Calculated properties

When ordered Sn$_{0.5}$Si$_{0.5}$O$_{2}$ (Cmmm) (biaxial ε$_{∥}$ = +0.75%, (010) plane) is calculated with PBEsol, the total energy per atom referenced to zero strain is 2.306 meV per atom and the mean biaxial stress (tension positive) is 5.242 GPa.
When an atomically thin sheet of ordered Sn$_{0.5}$Ge$_{0.5}$Te is calculated with PBEsol (remark: doubtful), the VBM depth below vacuum is 4.0 eV.
We ran PBE on CuScO$_{2}$ (copper scandium oxide) (P4/mmm) and found that its ΔH$_{f}$ is -1.8 eV atom⁻¹.
We ran PBEsol on Sr2SeSO2 (R3m) and found that its directional harmonic mean hole mass ⟨1/m$_{h}$*⟩⁻¹ is 0.899 m₀.
When Ce$_{2}$YScO$_{6}$ (P3m1) (under 4 GPa) is calculated with PBEsol, the volumetric strain is -2.765 %.
We ran PBEsol on an atomically thin sheet of SnPtSe$_{4}$ (-1% in-plane biaxial strain) and found that its mean distance to the closest neighbouring atom is 2.531 Å, its thickness d from the bottommost to the topmost atom is 3.031 Å, its shortest center-to-vertex distance in the Se coordination polyhedron is 2.502 Å and its first-shell Se bond distance (max.) is 2.690 Å.
We ran PBEsol on cubic trisilicon tetranitride (biaxial ε$_{∥}$ = -1.6%, (001) plane) and found that its cell volume per atom is 8 Å³/atom. When unstrained Si3N4 (P63/m) is measured, the volume is 10.39 Å³/atom (200 K, diffraction).
We ran PBEsol on LiNbSe3 (R-3c) (at 16 GPa) (remark: doubtful) and found that its near-Fermi-level density of states (DOS, window half-width ≈ 0.2 eV) is 0.160 states/eV per atom.